Calculated properties

tetragonal lead aluminum hafnium oxide PbAl2HfO6 (I-42m, tetragonal) / SevenNet-l3i5 (machine-learned potential) / volume 10.5 Å³/atom
C, sheet, +3.2% biaxial strain in its plane / LCBOP (force field) / strain energy per atom 59.68 meV per atom / mean in-plane stress (σ_xx + σ_yy)/2 (negative in compression) 10.37 N/m
hexagonal KCdCO3F (P-6m2, hexagonal) / HSE06@PBE / computed smallest valence-to-conduction band gap at the same k-point 3.757 eV [measured: optical gap = 5.46 eV (powder, UV-vis diffuse reflectance)]
tetragonal PrBi2O4Br (P4/mmm, tetragonal) / PBE+U / highest spin magnetic moment among all atomic sites 1.907 μ_B
Ti3Fe5 (Im-3m) / GGA-PBE / density of states within about 0.2 eV of the Fermi energy 0.632 states/eV per atom / spin polarization around the Fermi energy 43.50 % / highest spin magnetic moment among all atomic sites 2.436 μ_B
rhombohedral ordered Cd0.6Zn0.4Se (R3m, rhombohedral), biaxially strained by +0.5% in the (11-20) plane / GGA-PBEsol / volume 26.0 Å³/atom
monoclinic ordered WSe1.25Te0.75 (Pm, monoclinic) / PET-OMat-S+D3(BJ) (machine-learned potential) / G_H 32.51 GPa / isotropic Young's modulus in the Voigt–Reuss–Hill (VRH) scheme 80.56 GPa / polycrystalline Poisson's ratio ν (Hill average) 0.239
Si6GeSn5 (P3m1), -1% biaxial strain in the (0001) plane / PET-OMat-S+D3(BJ) (machine-learned potential) / volume 25.8 Å³/atom
trigonal ordered CrSe0.5Te0.5 (P3m1, trigonal) / GGA-PBE (remark: not the ground state) / formation energy per atom -0.10 eV/atom
hexagonal BeY2As2Te (P-6m2, hexagonal), at the lattice parameters of BeLa2As2Te / HSE / computed electronic band gap 1.82 eV
tetragonal ordered GeS0.5Se0.5 (P4/mmm, tetragonal) / optB88-vdW / volume 22.2 Å³/atom
Se (P3121), -0.75% biaxial strain in the (0001) plane / PBE+D3(BJ) / a 4.035 Å / cell length c 5.152 Å / volumetric mass density 5.415 g/cm^3 / average nearest-neighbour interatomic distance 2.445 Å / minimum first-shell distance around Se 2.445 Å / distance from Se to its farthest first-shell neighbor 2.445 Å [measured: unstrained Se (hexagonal-rhombohedral, gray, P3121): density = 4.8 g/cm³; unstrained Se (metallic, hexagonal A8, P3121): a = 4.364, c = 4.959 Å (298 K)]
M'-type YTaO4, at p = 5 GPa / GGA-PBE / volume 12.2 Å³/atom [measured: YTaO4 (P2/c) at ambient pressure: volume = 12.21 Å³/atom (diffraction)]
trigonal cobalt iridium silicide CoIr2Si6 (P-3m1, trigonal) / SevenNet-l3i5 (machine-learned potential) (remark: without LO-TO splitting) / highest-frequency Γ mode without LO–TO splitting 386 cm^-1
trigonal TiAsCl (P3m1, trigonal) / DFT-LDA / formation energy per atom -1.02 eV/atom
tetragonal Cu2HgSiSe4 (I-4, tetragonal) / PET-MAD-S 1.6 (machine-learned potential) / bulk modulus 62 GPa
rhombohedral ordered Si0.5Ge0.5 (R3m, rhombohedral), biaxially strained by +0.8% in the (0001) plane / GGA-PBEsol / strain energy per atom 1.605 meV per atom / average in-plane stress (tensile positive) 1.495 GPa
rhombohedral ordered InSe0.5S0.5 (R3m, rhombohedral), biaxially strained by +1.5% in the (0001) plane / HSE06@PBE / computed electronic band gap 0.75 eV
tetragonal barium aluminum hafnium oxide BaAl2HfO6 (P4/mmm, tetragonal) / optB88-vdW / CBM effective mass 0.57 m_0
Nb2Cd3Bi4 (P-43m) / DFT-LDA / computed electronic band gap 0.00 eV
tetragonal tin lead oxide SnPbO2 (P4mm, tetragonal), biaxially strained by -4.5% in the (001) plane / r²SCAN+rVV10 / strain energy per atom 42.72 meV per atom / average in-plane stress (tensile positive) -8.518 GPa
orthorhombic Sb2TiScO6 (Pmm2, orthorhombic) / PET-OMat-S (machine-learned potential) (remark: without LO-TO splitting) / highest-frequency Γ mode without LO–TO splitting 744 cm^-1
HfNb2N3 (P4/mmm) / AM05 / density of states within about 0.4 eV of the Fermi energy 0.435 states/eV per atom
tetragonal MoGeSi (I4mm, tetragonal), +1.5% [110] uniaxial strain / GGA-PBEsol (remark: doubtful) / density of states within about 0.2 eV of the Fermi energy 0.134 states/eV per atom
cubic intermetallic MgIn3 (Pm-3m, cubic) / r²SCAN / volume 24.2 Å³/atom
In (Fm-3m) / CHGNet 0.3.0 (machine-learned potential) / second-order elastic constant C11 36.36 GPa / second-order elastic constant C12 34.01 GPa / second-order elastic constant C44 -1.21 GPa
orthorhombic beryllium zinc hydride Be2ZnH6 (C222, orthorhombic) / GGA-PBEsol / CBM effective mass 0.54 m_0
thiospinel Sc2MnS4, +1.6% [001] uniaxial strain / HSE / highest spin magnetic moment among all atomic sites 4.464 μ_B [measured: unstrained Sc2MnS4 (cubic spinel, Fd-3m): ordered moment = 5.27 μB (single crystal, for Mn, 1.38 K, single-crystal neutron diffraction refinement)]
orthorhombic palladium indium antimonide Pd2InSb (Pmma, orthorhombic), biaxially strained by +1% in the (010) plane / GGA-PBE / a 5.682 Å / cell length b 4.113 Å / cell length c 7.179 Å / volumetric mass density 8.896 g/cm^3 / average nearest-neighbour interatomic distance 2.765 Å / minimum first-shell distance around Sb 2.753 Å
tetragonal hafnium vanadium titanium oxide HfVTi2O8 (P422, tetragonal) / GGA-PBE / highest spin magnetic moment among all atomic sites 0.918 μ_B
hexagonal chromium nitride CrN (P-6m2, hexagonal), at the lattice parameters of WN / GGA-PBE / average nearest-neighbour interatomic distance 2.205 Å / Cr-site bond length averaged over the 6 nearest neighbours 2.205 Å
tetragonal lithium copper indium selenide LiCuIn2Se4 (I-4, tetragonal), biaxially strained by -3.6% in the (001) plane / GGA-PBE / a 5.715 Å / cell length c 12.39 Å / volumetric mass density 5.054 g/cm^3 / average nearest-neighbour interatomic distance 2.487 Å / minimum first-shell distance around Se 2.425 Å / distance from Se to its farthest first-shell neighbor 2.634 Å